Simulation summary

PET-MAD-S 1.6 (machine-learned potential) run on rock-salt lead sulfide finished: average volume per atom = 26.8 Å³ per atom [experiment: volume = 26.15 Å³/atom (diffraction)]
r2SCAN run on Nb3Co5Ni3 (Cm) finished: DOS within ~0.4 eV of E_F = 0.928 states/eV per atom, spin polarisation of the electronic states near the Fermi level = -50.59 %, largest single-site spin moment (m_max) = 1.460 μB
PBEsol run on ThCr2B6 (Immm), F_B (site 2 of 2), 5.56% F finished: DOS within ~0.4 eV of E_F = 0.462 states/eV per atom
PBE+D3(BJ) run on WSSe (P-3m1), 2D sheet, 3 layers finished: cleavage energy = 0.57 J m-2
optB88-vdW run on BaZnOS (barium zinc oxysulfide) (Cmcm) finished: average volume per atom = 20.0 Å³ per atom [experiment: volume = 19.47 Å³/atom (240 K, diffraction)]
rev-vdW-DF2 run on (0001) corundum-type gallium oxide surface, 9.0 Å film (remark: doubtful: it includes the strain energy of another functional's geometry) finished: surface energy σ = 1.30 J m-2
r2SCAN run on MgV2O6 (magnesium metavanadate) (C2/m), (010) face, 5.2 Å film finished: average nearest-neighbor distance ⟨d_NN⟩ = 1.722 Å, geometric slab thickness excluding atomic radii = 5.054 Å, minimum interatomic distance = 1.631 Å
LDA run on (100) Ge2Si surface (Imma), 7.9 Å film, hydrogen-capped finished: computed smallest direct gap = 1.260 eV
LAK run on zinc-blende GaP (F-43m), neutral P vacancy, 32-atom cell (remark: doubtful) finished: net μ_spin per cell = 0.002 μB, largest single-site spin moment (m_max) = 0.000 μB
PBEsol run on Hf2GeSiO8 (I-4) (remark: doubtful) finished: harmonic mean of the directional hole effective masses = 1.421 m₀
PBE run on (010) Al5InP6 surface (Cm), 17.6 Å film finished: CBM depth below vacuum = 4.48 eV
PBE+D3(BJ) run on PtTe (R-3m), sheet, 1 layer finished: cleavage energy = 1.03 J m-2
PBE run on GaSb (gallium antimonide), (110) face, 8.8 Å film finished: VBM depth below vacuum = 4.53 eV [experiment: ionisation energy = 4.76 eV (single crystal, (110) face, photoelectric threshold)]
PET-OMat-S (machine-learned potential) run on Mg3AlCd3 (Cm) finished: heat of formation = -0.02 eV per atom
PBE run on (010) beta-NaFeO2-type magnesium silicon nitride surface, 16.2 Å film finished: CBM depth below vacuum = 2.44 eV
PBEsol run on AgAuSn (I4mm) finished: average volume per atom = 19.3 Å³ per atom
LDA run on Ag2Au3In5 (Pm) finished: computed energy gap = 0.00 eV
PBEsol run on HfVN2 (P-6m2), (11-20) surface, 4.4 Å film finished: work function = 3.62 eV
PBE run on CuO (cupric oxide) (P4_2/mmc) finished: a = 2.944 Å, unit-cell parameter c = 5.160 Å, ρ_calc = 5.908 g/cm3, average nearest-neighbor distance ⟨d_NN⟩ = 1.957 Å, minimum interatomic distance = 1.957 Å [experiment: CuO (tenorite, C2/c): density = 6.4 g/cm³]
LDA run on (11-20) In2GaAl2As5 surface (R3m), 8.3 Å film finished: computed smallest direct gap = 1.166 eV
PBEsol run on Hf2InC MAX phase (P63/mmc), Hg substituting for In, 1 in 8 finished: a = 3.283 Å, unit-cell parameter c = 14.71 Å, ⟨d⟩ from the doped site to its 12 NNs = 3.191 Å, relative change in volume per atom = -0.138 %
HSE06@PBE run on SnPbO2 (P4/nmm), sheet, 2 layers finished: CBM depth below vacuum = 3.41 eV
PBE run on Hf4ZrCN4 (Cm), neutral Hf vacancy (site 2 of 4), 30-atom cell, from the pure elements (remark: doubtful: it includes the strain energy of another functional's geometry) finished: defect formation enthalpy ΔH_f = 4.65 eV
PBEsol run on ThSb2 (thorium diantimonide) (Cmme), Sn_Sb (5-fold site), under +1.5% of biaxial strain in the (110) plane, 1 in 16 finished: DOS within ~0.4 eV of E_F = 0.521 states/eV per atom
r2SCAN+rVV10 run on MoTaS4 (P-6m2), Vac_Mo^×, 24-atom cell finished: DOS within ~0.4 eV of E_F = 0.660 states/eV per atom
revPBE run on ZrTi2N2O (I4mm) finished: DOS within ~0.2 eV of E_F = 0.519 states/eV per atom
LDA run on Sc3InN4 (Pm-3m), In_Sc^×, 32-atom cell, from the pure elements (remark: doubtful: it includes the strain energy of another functional's geometry) finished: defect formation enthalpy ΔH_f = 4.53 eV
PBE+D3(BJ) run on (11-20) Cd2Hg2SeTe3 surface (R3m), 4.6 Å film (remark: doubtful: it includes the strain energy of another functional's geometry) finished: surface energy σ = 0.27 J m-2
PBEsol run on cubic perovskite barium titanate finished: bulk elastic modulus = 180 GPa [experiment: bulk modulus = 200 GPa (cubic perovskite)]
PBE run on (11-20) LiBaBi surface (P-6m2), 9.7 Å film (remark: doubtful: it includes the strain energy of another functional's geometry) finished: surface energy σ = 0.59 J m-2
PBEsol run on InAl2N3 (P6_3mc), O_N (next to 1 Al and 3 In), 1 in 18 finished: a = 3.228 Å, unit-cell parameter c = 16.05 Å, ⟨d⟩ from the doped site to its 4 NNs = 2.083 Å, relative change in volume per atom = 0.050 %
PBE+D3(BJ) run on (10-10) wurtzite zinc selenide surface (P6_3mc), 10.3 Å film finished: CBM depth below vacuum = 3.78 eV [experiment: ZnSe (F-43m): electron affinity = 3.9 eV]